Simulation summary

Ta3Cu2 (#69)
functional: EAM (force field)
volume: 15.8 Å³ per atom

Ba2AuCu (Amm2)
functional: DFT-PBEsol
volume: 31.4 Å³ per atom

Hf3Ti2C2N3 (#44)
functional: DFT-PBEsol
volume: 10.9 Å³ per atom

ordered Ba0.5Ca0.5O10 (#139)
functional: r2SCAN+D3(BJ)
volume: 15.2 Å³ per atom

La3Ta2N6 (#139)
functional: PET-MAD-S 1.6 (machine-learned potential)
volume: 15.2 Å³ per atom
lab value: volume 15.38 Å³/atom (293 K, diffraction)

CoPd2Ni5 (C2/m)
functional: SevenNet-0 (machine-learned potential)
volume: 12.3 Å³ per atom

YCuAs2 (I4/mmm)
functional: DFT (r2SCAN)
volume: 18.7 Å³ per atom
lab value: YCuAs2 (P4/nmm): volume 18.67 Å³/atom (293 K, diffraction)

Ti6Pb2O (P-3m1)
functional: DFT (r2SCAN)
volume: 16.5 Å³ per atom

ZrSc5Fe4Cu2 (#139)
functional: DFT (r2SCAN)
volume: 15.8 Å³ per atom

Cu2Ag2Al3 (#1)
functional: DFT (r2SCAN)
volume: 14.6 Å³ per atom

Ag4Hf2S4TeSe (Cm)
functional: DFT-PBEsol
volume: 22.9 Å³ per atom

Co2Ni3PtSi6 (#6)
functional: PET-OMat-S (machine-learned potential)
volume: 12.1 Å³ per atom

NpN (#225)
functional: DFT (LDA)
volume: 13.5 Å³ per atom

Hf3Ni2Si3Ge (Cm)
functional: PET-OMat-S (machine-learned potential)
volume: 15.4 Å³ per atom

RuTlF6 (#166)
functional: SevenNet-0 (machine-learned potential)
volume: 16.8 Å³ per atom

Cs2VF2Br4 (#139)
functional: hybrid DFT (HSE06)
volume: 34.7 Å³ per atom

ZnSnO3 (#167)
functional: DFT-PBEsol
volume: 11.4 Å³ per atom

Fe3Pt2Ni5 (#123)
functional: DFT-PBEsol
volume: 11.7 Å³ per atom

AlGa3PAs2Sb (P1)
functional: PET-OMat-S (machine-learned potential)
volume: 24.4 Å³ per atom

ordered Mg0.5Hg0.5O (#166)
functional: DFT (r2SCAN)
volume: 13.3 Å³ per atom

Pd2AuGa2 (P4/mbm)
functional: DFT (r2SCAN)
volume: 15.4 Å³ per atom

cubic Rb2SnBr6
functional: DFT (LDA)
volume: 31.1 Å³ per atom

TiNbSi4 (#12)
functional: r2SCAN+D3(BJ)
volume: 14.3 Å³ per atom

NaAgTa2N4 (#82)
functional: HSE12s
volume: 15.2 Å³ per atom

Li4HfTi3Rh4Pb4 (#215)
functional: LAK
volume: 17.0 Å³ per atom

La3Y5ScGa6 (F222)
functional: PET-MAD-S 1.6 (machine-learned potential)
volume: 26.8 Å³ per atom

Mg2CdZn2S5 (#119)
functional: hybrid DFT (HSE06)
volume: 22.1 Å³ per atom

CuSbSe (#62)
functional: MACE-MPA-0 (machine-learned potential)
volume: 25.7 Å³ per atom

Hg3STe2 (#44)
functional: DFT (r2SCAN)
volume: 32.1 Å³ per atom

Pd3Se4 (#12)
functional: DFT (r2SCAN)
volume: 19.7 Å³ per atom

MgZr3Rh4 (R-3m)
functional: SevenNet-l3i5 (machine-learned potential)
volume: 17.5 Å³ per atom

Hf2CoNi6 (#12)
functional: DFT-PBEsol
volume: 12.3 Å³ per atom